## Al<sub>2</sub>ZnSe<sub>4</sub> in #160
r2SCAN+D3(BJ) results
crystallographic density D<sub>x</sub>: 4.569 g/cm³
⟨d<sub>NN</sub>⟩: 2.414 Å
lattice constant a: 3.825 Å
c-axis length: 37.46 Å
average distance from the Al site to the atoms in its nearest-neighbour shell: 2.516 Å
experiment: Al2ZnSe4 (chalcopyrite type, I-4): density = 4.37 g/cm³

## Pb<sub>4</sub>HgSe<sub>4</sub>Te in #107
PET-OMat-S (machine-learned potential) results
remark: without LO-TO splitting
highest-frequency Γ mode without LO–TO splitting: 155 cm⁻¹

## CaLaGdCu6 in P63/mmc
DFT-PBEsol results
crystallographic density D<sub>x</sub>: 7.056 g/cm³
⟨d<sub>NN</sub>⟩: 2.627 Å
lattice constant a: 7.306 Å
c-axis length: 7.306 Å

## BaZrPd2Sb2 in P-3m1, +1.5% biaxial strain in the (0001) plane
DFT (LDA) results
DOS within ~0.2 eV of E<sub>F</sub>: 0.508 states/eV per atom

## HfRh5 in Cmmm, at 8 GPa
LAK results
DOS within ~0.2 eV of E<sub>F</sub>: 0.973 states/eV per atom

## Ge<sub>6</sub>Se<sub>5</sub>Te in #12, 2 GPa
revM06 results
calculated energy band gap: 1.3 eV

## AlHf<sub>4</sub>C<sub>2</sub>As in #187
PET-OMat-S (machine-learned potential) results
single-crystal elastic constant C44: 108.9 GPa
VRH Poisson's ratio: 0.234
longitudinal sound velocity v<sub>l</sub> (polycrystalline): 5.087 km/s
v<sub>t</sub> (polycrystal): 2.997 km/s
θ<sub>D</sub> from elastic constants: 389.6 K

## PbAlFe in #107
MS1 results
magnetic moment per atom: 0.7 μ_B/atom

## Cu<sub>5</sub>Pt<sub>2</sub>Al in #12
EAM (force field) results
incompressibility: 136 GPa

## Si<sub>4</sub>AsN<sub>3</sub>O<sub>2</sub> in #9, P1-type order, 31% pairs of dissimilar atoms
DFT-r2SCAN results
calculated energy band gap: 3.7 eV

## CrSCl in #59, biaxially strained by +1% in the (001) plane, cell otherwise fixed
rev-vdW-DF2 results
⟨d<sub>NN</sub>⟩: 2.370 Å
shortest Cl–neighbor distance in the first coordination shell: 2.367 Å
distance from chlorine to the furthest atom in its first coordination sphere: 2.367 Å

## Au<sub>2</sub>Hf in #139
DFT-PBEsol results
DOS within ~0.2 eV of E<sub>F</sub>: 0.484 states/eV per atom
mean Fermi velocity ⟨v<sub>F</sub>⟩: 3.008 10⁵ m/s

## Ta<sub>2</sub>SnKO<sub>6</sub> in #225
MACE-MPA-0 (machine-learned potential) results
Voigt–Reuss–Hill shear modulus: 79.80 GPa
VRH-averaged elastic modulus E: 207.4 GPa
single-crystal elastic constant C11: 325.7 GPa
single-crystal elastic constant C12: 95.80 GPa
single-crystal elastic constant C44: 62.27 GPa
VRH Poisson's ratio: 0.299

## Ni<sub>2</sub>NbZrSi<sub>4</sub> in #99
PBEsol+DMFT results
maximum PM-phase persistent d-shell moment: 0.123 μB
maximum equal-time d-shell moment: 1.721 μB
quasiparticle mass enhancement factor m*/m<sub>b</sub>: 1.205

## VZrHfTe<sub>6</sub> in #8, ferromagnetic configuration
rVV10 results
V/N: 30 Å³ per atom

## 4H-Ag in P63/mmc, -3% uniaxial strain along [0001]
DFT (LDA) results
calculated energy band gap: 0.0 eV
experiment: unstrained Ag (phase not stated): band gap = 0 eV (a metal, no gap)

## V<sub>2</sub>SrO<sub>5</sub> in #59
DFT-r2SCAN results
magnetic moment per atom: 0.0 μ_B/atom

## SnK<sub>2</sub>SeTe in #11, uniaxial ε_[010] = +2.25%, ε<sub>⊥</sub> = 0
r2SCANh results
calculated lowest direct band-gap energy E<sub>dir</sub>: 1.676 eV

## InMn<sub>5</sub> in #65
DFT-PBEsol results
crystallographic density D<sub>x</sub>: 8.751 g/cm³
⟨d<sub>NN</sub>⟩: 2.417 Å
lattice constant a: 3.838 Å
cell length b: 10.07 Å
c-axis length: 3.826 Å
mean bond length between the Mn site and its 12 nearest neighbours: 2.590 Å

## Al4InGaP4As2 in Cm, +4.5% uniaxial strain along [001]
WC results
calculated energy band gap: 1.2 eV

## Ti<sub>2</sub>MgO<sub>4</sub> in #227, -1.2% [111] uniaxial strain
DFT-PBEsol results
calculated energy band gap: 0.0 eV

## Ti2Co3Sn2 in R3m
DFT-r2SCAN results
DOS within ~0.2 eV of E<sub>F</sub>: 0.501 states/eV per atom
spin polarization near E<sub>F</sub>: 92.13 %
largest local magnetic moment (spin contribution): 1.106 μB

## Al<sub>2</sub>Co<sub>3</sub>B<sub>2</sub> in #65
MACE-MPA-0 (machine-learned potential) results
V/N: 10 Å³ per atom

## Al<sub>4</sub>CdY in #216
DFT (LDA) results
remark: doubtful: it includes the strain energy of another functional's geometry
ΔH<sub>f</sub>: -0.2 eV atom⁻¹

## Hg<sub>2</sub>MgSSe<sub>2</sub> in #36
DFT-HSE06 results
calculated energy band gap: 1.3 eV

## Sn<sub>4</sub>Au<sub>2</sub>Pd in #166
N12 results
DOS within ~0.2 eV of E<sub>F</sub>: 0.419 states/eV per atom

## Ni5Co2SiGe3 in P3m1
DFT-r2SCAN results
DOS within ~0.4 eV of E<sub>F</sub>: 0.625 states/eV per atom

## SbSeI in Pnma, +2.25% biaxial strain in the (001) plane, other dimensions held
rev-vdW-DF2 results
calculated energy band gap: 1.3 eV
experiment: unstrained SbSeI (Pnma): band gap = 1.66 eV

## C<sub>24</sub>H<sub>14</sub>N<sub>2</sub>O<sub>2</sub>Te<sub>2</sub> in #14
HSE06+D3 results
remark: doubtful: two programs disagree under rVV10
effective mass of electrons: 4.50 m₀

## Tl<sub>4</sub>Cs<sub>4</sub>Te<sub>4</sub>SeS in #2, biaxially strained by -2.25% in the (001) plane, cell otherwise fixed
DFT-r2SCAN results
E<sub>strained</sub> − E<sub>unstrained</sub>: 5.396 meV/atom
mean in-plane normal stress in the tension-positive convention: -0.903 GPa

## Cu<sub>4</sub>Co<sub>3</sub>Ta<sub>3</sub> in #156
PET-OMat-S (machine-learned potential) results
single-crystal elastic constant C44: 44.62 GPa
VRH Poisson's ratio: 0.419

## CO<sub>2</sub> in #136, relaxed from P42/mnm
rVV10 results
structural energy difference relative to the Pa-3 form: 7.15 meV/atom